DFT results

YMn₂Co₂ intermetallic in No. 139, -1% (110) biaxial strain by DFT-PBEsol (remark: doubtful) -> density of states within about 0.4 eV of the Fermi level 0.968 states/eV per atom, largest spin moment on one atom 2.458 μB, energy relative to the unstrained cell 2.299 meV/atom, mean in-plane stress, positive in tension -2.324 GPa
MnPt₉Au₂ intermetallic in No. 123, +1.5% (100) biaxial strain, out-of-plane dimension fixed by r²SCAN+SOC -> density of states within about 0.4 eV of the Fermi level 0.860 states/eV per atom, largest spin moment on one atom 4.040 μB, largest orbital moment on one atom, in size 0.017 μB
Ti₂Se₃Te in No. 187, uniaxial [0001] strain of +1.2% by v2-sregTM -> density of states within about 0.4 eV of the Fermi level 0.607 states/eV per atom
IrSe2 in Pa-3 by DFT-HSE06 -> density of states within about 0.4 eV of the Fermi level 0.657 states/eV per atom, shear modulus (Hill average) 68.65 GPa, Young's modulus (Hill average) 179.6 GPa, elastic constant C11 269.7 GPa, elastic constant C12 98.59 GPa, elastic constant C44 59.22 GPa
chromium sulfide Cr₃S₄ in No. 148, at 4 GPa by DFT (LDA) -> density of states within about 0.4 eV of the Fermi level 0.652 states/eV per atom
Sn₃Si₃C₄Ge₂ in No. 156, at 3 GPa by DFT-PBEsol -> density of states within about 0.4 eV of the Fermi level 0.140 states/eV per atom
Pd₅Cu₃ intermetallic in No. 193 by DFT-PBEsol -> density of states within about 0.4 eV of the Fermi level 1.167 states/eV per atom, energy relative to the P4/mmm structure 135.9 meV/atom
Nb₃Mn₅Co₃Zn intermetallic in No. 156, uniaxial [0001] strain of -0.75% by OFR2 -> density of states within about 0.4 eV of the Fermi level 1.072 states/eV per atom, spin polarisation near the Fermi level -5.88 %, largest spin moment on one atom 1.363 μB
Ta3Co7NiAl in P3m1 by HSEsol (remark: doubtful: the cell isn't fully relaxed) -> density of states within about 0.4 eV of the Fermi level 0.414 states/eV per atom, spin polarisation near the Fermi level -8.76 %, largest spin moment on one atom 2.070 μB
VMo3B4 in Pm by DFT-HSE06 -> density of states within about 0.4 eV of the Fermi level 0.384 states/eV per atom
CoAgAu₅ intermetallic in No. 160, alternating spin-up and spin-down (112̄0) planes by DFT-r2SCAN -> density of states within about 0.4 eV of the Fermi level 0.335 states/eV per atom, largest spin moment on one atom 2.018 μB, energy relative to the ferromagnetic start -29.96 meV per Co atom
Ta₄W₃Ru intermetallic in No. 12 by DFT-r2SCAN -> density of states within about 0.4 eV of the Fermi level 0.463 states/eV per atom, energy relative to the Pmmm order -0.204 meV/atom
MnFe₈Pd₂Ni intermetallic in No. 25, +2.4% axial strain along [001] at fixed cross-section by DFT-PBEsol (remark: doubtful) -> density of states within about 0.4 eV of the Fermi level 1.109 states/eV per atom, spin polarisation near the Fermi level -26.38 %, largest spin moment on one atom 2.721 μB, energy relative to the unstrained cell 4.852 meV/atom, uniaxial stress, positive in tension 5.226 GPa
tantalum niobium nitride Ta₃Nb₅N₈ in No. 156 by DFT-PBEsol -> density of states within about 0.4 eV of the Fermi level 0.130 states/eV per atom
NbMo₃Se₆Te₂ in No. 156 by vdW-DF-cx -> density of states within about 0.4 eV of the Fermi level 0.279 states/eV per atom
Al₃In₃P₂N₃Sb in No. 25, -0.5% (100) biaxial strain by DFT-r2SCAN -> density of states within about 0.4 eV of the Fermi level 0.222 states/eV per atom, energy relative to the unstrained cell 0.483 meV/atom, mean in-plane stress, positive in tension -0.804 GPa
niobium diselenide (NbSe₂) in No. 186, uniaxial [112̄0] strain of +1% by BEEF-vdW -> density of states within about 0.4 eV of the Fermi level 0.749 states/eV per atom
hafnium zirconium lead arsenide HfZr₃Pb₂As₂ in No. 156 by HSEsol+SOC -> density of states within about 0.4 eV of the Fermi level 0.594 states/eV per atom
CrCoFe₆Pt₂Ni₆ in No. 8 by DFT-PBEsol (remark: doubtful) -> density of states within about 0.4 eV of the Fermi level 1.087 states/eV per atom, spin polarisation near the Fermi level -42.53 %, largest spin moment on one atom 2.656 μB
zirconium titanium nitride ZrTi₇N₄ in No. 38, +2.4% axial strain along [100] at fixed cross-section by DFT-PBEsol -> density of states within about 0.4 eV of the Fermi level 0.542 states/eV per atom, energy relative to the unstrained cell 9.181 meV/atom, uniaxial stress, positive in tension 9.685 GPa
Zr₄Ti₃Al₅V₄ intermetallic in No. 107 by DFT-r2SCAN -> density of states within about 0.4 eV of the Fermi level 0.953 states/eV per atom
hexagonal Mn5Ge3 in P63/mcm, +2.4% biaxial strain in the (0001) plane by DFT (LDA) -> density of states within about 0.4 eV of the Fermi level 0.976 states/eV per atom, spin polarisation near the Fermi level -1.26 %, largest spin moment on one atom 2.825 μB [observed: Mn5Ge3 (P63/mcm): ordered moment 3.32 μB (for Mn, roughly, the larger of two Mn sites, at 5 K, by neutron diffraction, on a powder)]
BaCaCuZn4Ge3 in P-4m2, +1.5% biaxial strain in the (001) plane by DFT-r2SCAN -> density of states within about 0.4 eV of the Fermi level 0.318 states/eV per atom, energy relative to the unstrained cell 2.352 meV/atom, mean in-plane stress, positive in tension 1.188 GPa
ZrSnTe10 in Amm2, at 4 GPa by rev-vdW-DF2 (remark: doubtful: it relaxed to a cell whose proportions differ from the given one's by over 8%) -> density of states within about 0.4 eV of the Fermi level 0.475 states/eV per atom
Ga₅Al₃Bi₈ intermetallic in No. 38 by DFT-r2SCAN -> density of states within about 0.4 eV of the Fermi level 0.064 states/eV per atom
Hg3SnTe3S in Cm by DFT (LDA) -> density of states within about 0.4 eV of the Fermi level 0.282 states/eV per atom
simple hexagonal silicon in No. 191, initial space group P6/mmm by vdW-DF-cx -> density of states within about 0.4 eV of the Fermi level 0.380 states/eV per atom
Ta₇Co₆ intermetallic in No. 166, +1% (0001) biaxial strain, out-of-plane dimension fixed by DFT-PBEsol -> density of states within about 0.4 eV of the Fermi level 1.049 states/eV per atom, energy relative to the unstrained cell 4.728 meV/atom, mean in-plane stress, positive in tension 5.515 GPa
Pt₂CoNi₉ intermetallic in No. 123 by TM -> density of states within about 0.4 eV of the Fermi level 1.285 states/eV per atom, spin polarisation near the Fermi level -63.90 %, largest spin moment on one atom 1.890 μB
Ti5Cu6Al in Immm by DFT-PBEsol -> density of states within about 0.4 eV of the Fermi level 0.932 states/eV per atom, spin polarisation near the Fermi level 7.51 %, largest spin moment on one atom 0.745 μB
ZrTi₂PdNi₃P₄ in No. 6, +3% (001) biaxial strain, out-of-plane dimension fixed by DFT-PBEsol -> density of states within about 0.4 eV of the Fermi level 0.480 states/eV per atom, energy relative to the unstrained cell 26.95 meV/atom, mean in-plane stress, positive in tension 9.829 GPa
Ag₉Cu₃Sn₄ intermetallic in No. 6, -4.5% (010) biaxial strain, out-of-plane dimension fixed by DFT (LDA) -> density of states within about 0.4 eV of the Fermi level 0.234 states/eV per atom